formula  space group  system  method  computed band gap Eg [eV]  measured
full-Heusler TiNi2Sn  -  (110)-oriented surface, 4.3 Å film  HSE06 hybrid DFT  0.00  bulk TiNi2Sn (Heusler, Fm-3m): band gap 0 eV (a metal, no gap)
InGa4P4As  Cm  -  DFT (PBEsol)  1.15  -
Sc2SnN  -  (11-20) surface slab, about 10 Å thick (on the ordered crystal's own axes), with Lu for the outermost Sc  HSEsol  0.00  -
InGaS3  Cmc2_1  freestanding sheet, 2 layers  HLE17  2.40  bulk InGaS3 (P61): band gap 2.73 eV (imaging spectroscopic ellipsometry)
Mo2C  P-31m  (10-10) surface, 18.0 Å film  HISS  0.00  bulk Mo2C (hexagonal, L'3 type, P63/mmc): band gap 0 eV (a metal, no gap)
Zr2ZnAl  -  (010) surface slab, about 8 Å thick (on the ordered crystal's own axes)  HSE06 hybrid DFT  0.00  -
In4PAsSb2  P3m1  (11-20) surface, 8.8 Å film  HSE06 hybrid DFT  1.56  -
V4Rh5  I4/mmm  (110)-oriented surface, 11.3 Å film  r2SCAN+D3(BJ)  0.00  -
ilmenite-type ZnSnO3  R-3  (10-11) surface, 17.5 Å film  r2SCAN meta-GGA  1.85  bulk ZnSnO3 (R-3): band gap 3.7 eV (powder, optical absorption)
Hf2MnIr  P4/mmm  (110)-oriented surface, 9.0 Å film  r2SCAN meta-GGA  0.00  -
BaPtZnIn  R3m  (11-20)-oriented surface, 4.5 Å film  HSE06 hybrid DFT  0.00  -
Ru3CoAl4  I4/mmm  (100)-oriented surface, 8.3 Å film  HSE06 hybrid DFT  0.00  -
MgYAu2  P4/mmm  (110) surface, 4.8 Å film  MS0  0.00  -
InSb2S4F  C2/m  -  r2SCAN+D3(BJ)  1.47  -
PtPd3P  C2/m  (110)-oriented surface, 10.6 Å film  MVS  0.00  -
YB2C  Pbam  (010) surface, 6.8 Å film  r2SCAN meta-GGA  0.00  -